Calculated properties

Task: estimate the PBEsol result for Ti2CrN3 in P-3m1, trigonal.
Answer: net moment 0.32 μB per atom

Q: What does SevenNet-0 (machine-learned potential) give for TbTe2 in P4/nmm, tetragonal ((001) in-plane biaxial strain of +2.25%)?
A: The energy relative to the unstrained cell is 6.346 meV/atom and the mean in-plane stress, positive in tension is 1.575 GPa.

Q: What does PET-OMat-S (machine-learned potential) give for wurtzite MgS in P63mc?
A: The lowest optical phonon at the zone centre (negative if imaginary) is 87.24 cm⁻¹.

Q: What does PBE give for SnGeSi14 in P-4m2, tetragonal?
A: The mean electron mass is 0.27 electron masses.

Q: What does r²SCAN give for antifluorite Rb2Se in Fm-3m, cubic?
A: The lattice constant a is 8.052 Å, the density is 3.179 g/cm³, the mean distance to the nearest neighbour is 3.487 Å, the shortest distance from Rb to its first shell of neighbours is 3.487 Å and the longest distance from Rb to its first shell of neighbours is 3.487 Å.
When it is measured, a = 8.01 Å (quoted from the D'Ans-Lax handbook) and the density is 3.22 g/cm³.

Task: estimate the r²SCAN result for CsRb2MnF6 in P-1, triclinic.
Answer: largest spin moment on one atom 3.750 μB

Q: What does PBEsol give for La2HgPbSi2 in Imm2 (-0.75% uniaxial strain along [100])?
A: The longest distance from Si to its first shell of neighbours is 2.641 Å and the mean transverse strain is 0.243 %.

Q: What does PBEsol give for GaInN2 in Pm, monoclinic?
A: The mean distance from the Ga site to its 6 nearest neighbours is 2.187 Å.

Q: What does PBEsol give for ZrTi3O8 in P-4m2, tetragonal ([110] axis strained uniaxially by +1.5%)?
A: The energy relative to the unstrained cell is 1.215 meV/atom and the uniaxial stress, positive in tension is 2.261 GPa.

Q: What does GFN1-xTB (tight binding) give for Mo3SnS8 in P-6m2, hexagonal (remark: doubtful: it relaxed to a cell whose proportions differ from the given one's by over 8%)?
A: The volume is 17.5 Å³ per atom.

Task: estimate the PBE result for TiMo3S8 in P-6m2, hexagonal (-3% equibiaxial strain in (0001), other strain components zero) (remark: doubtful: the average over energy may be far from the value at the Fermi level itself, and can even change the other way).
Answer: density of states within about 0.4 eV of the Fermi level 0.135 states/eV per atom

Q: What does vdW-DF-cx give for Sr2ZrSnO6 in Pmm2, orthorhombic?
A: The computed band gap is 2.48 eV.

Task: estimate the HSE06@PBE result for K4AgAuBiSb in Cm, monoclinic.
Answer: computed smallest direct gap 1.751 eV

Q: What does LDA give for Si3C2Ge in Imm2, orthorhombic ([100] axis strained uniaxially by +1.6%)?
A: The density of states within about 0.2 eV of the Fermi level is 0.130 states/eV per atom.

Q: What does r²SCAN give for Na14Ni2O9 in P-3, trigonal?
A: The largest spin moment on one atom is 1.560 μB.

Q: What does CHGNet 0.3.0 (machine-learned potential) give for Pb2ZrSnO6 in Fm-3m, cubic (P = 7.5 GPa)?
A: The volume is 13.9 Å³ per atom.

Task: estimate the PBEsol result for Sr6CN2Te in P4/mmm, tetragonal.
Answer: volume 25.3 Å³ per atom

Q: What does PBE+D3 give for SnTe2 in Fd-3m?
A: The volume is 34.1 Å³ per atom.

Q: What does PET-OMat-S (machine-learned potential) give for LiC in Immm, orthorhombic ((010) in-plane biaxial strain of +2%)?
A: The volume is 12.2 Å³ per atom.
When unstrained LiC (Immm) is measured, the volume is 11.99 Å³/atom (diffraction).

Q: What does WC give for Mn4Sn2CN in P-3m1, trigonal?
A: The energy of formation is -0.11 eV per atom.

Q: What does optB86b-vdW give for a two-dimensional crystal of WS2 (remark: without LO-TO splitting)?
A: The top optical phonon is 432 cm⁻¹.

Task: estimate the Tersoff (force field) result for Ge3Si7 in Cm, monoclinic ([100] axis strained uniaxially by -1.2%).
Answer: volume 20.6 Å³ per atom

Task: estimate the MACE-MPA-0 (machine-learned potential) result for ErCoAgB2 in I-4m2, tetragonal.
Answer: bulk modulus 138 GPa

Task: estimate the LDA result for BaSeS in Cc, monoclinic.
Answer: computed smallest direct gap 0.958 eV